According to DFT (LDA), tetragonal uranium tetraboride (space group P4/mbm, tetragonal) has a U spin moment of 0.00 μ_B.

At the vdW-DF3-opt2 level, tetragonal triuranium silicide shows a U spin moment of 0.00 μ_B.

According to PBE+D3, UN (space group Fm-3m) has a U spin moment of 0.97 μ_B. Measurements on it find an ordered moment of 0.75 μB (rocksalt, for U, neutron diffraction).

At the optB86b-vdW level, tetragonal URu2Si2 (space group I4/mmm, tetragonal) shows a U spin moment of 1.77 μ_B. As measured, it has an ordered moment of 0.03 μB (for U, low temperature ordered moment).

At the r2SCAN+D4 level, tetragonal uranium diarsenide (space group P4/nmm, tetragonal) shows a U spin moment of 1.88 μ_B. When it is measured, the ordered moment is 1.6 μB (tetragonal, for U, neutron diffraction).

According to r2SCAN+D4, rock-salt uranium monoxide has a U spin moment of 1.68 μ_B.

At the vdW-DF3-opt2 level, tetragonal uranium disilicide (space group I41/amd, tetragonal) shows a U spin moment of 1.65 μ_B.

According to DFT (PBE), UAl3 (space group Pm-3m) has a U spin moment of 2.05 μ_B.

According to r2SCAN+D4, cubic uranium trisilicide (space group Pm-3m, cubic) has a U spin moment of 1.02 μ_B.